DFT results

| compound | symmetry | functional | result | measured |
|---|---|---|---|---|
| KN₂H₂ | No. 12 | hybrid DFT (HSE06) | calculated minimum vertical gap between the valence and conduction bands 3.12 eV | - |
| AuSr₂Sb | No. 225 | DFT-PBE | calculated minimum vertical gap between the valence and conduction bands 0.68 eV | - |
| Rb₃BP₂ | No. 15 | hybrid DFT (HSE06) | calculated minimum vertical gap between the valence and conduction bands 2.59 eV | - |
| ScY₃O₆ | No. 11 | DFT (r2SCAN) | calculated minimum vertical gap between the valence and conduction bands 3.76 eV | - |
| AuAsTe | No. 29 | optB88-vdW | calculated minimum vertical gap between the valence and conduction bands 0.29 eV | - |
| caesium silver indium chloride double perovskite | - | hybrid DFT (HSE06) | calculated minimum vertical gap between the valence and conduction bands 2.42 eV | - |
| ordered LuIBr₀.₅Cl₁.₅ | No. 5 | hybrid DFT (HSE06) | calculated minimum vertical gap between the valence and conduction bands 4.52 eV | - |
| LaICl3 | P21/m | hybrid DFT (HSE06) | calculated minimum vertical gap between the valence and conduction bands 2.14 eV | - |
| NbAcRa₂O₆ | No. 146 | r2SCANh | calculated minimum vertical gap between the valence and conduction bands 4.81 eV; ρ_calc 8.06 g cm⁻³; E_compound − E_competing phases 98 meV/atom | - |
| Mn₃CoO₄ | No. 6 | hybrid DFT (HSE06) | calculated minimum vertical gap between the valence and conduction bands 1.80 eV; ρ_calc 4.64 g cm⁻³ | - |
| cubic caesium lead fluoride | No. 221 | PBE0 | calculated minimum vertical gap between the valence and conduction bands 4.60 eV; calculated fundamental gap including spin–orbit effects 3.47 eV; ρ_calc 5.72 g cm⁻³; E_compound − E_competing phases 9 meV/atom | density 6 g/cm³ |
| nickelous iodide (NiI₂) | No. 164 | r2SCAN+rVV10 | calculated minimum vertical gap between the valence and conduction bands 1.35 eV | NiI2 (P-3m1): band gap 1.76 eV (film, 2 layers, 2 K, scanning tunnelling spectroscopy) |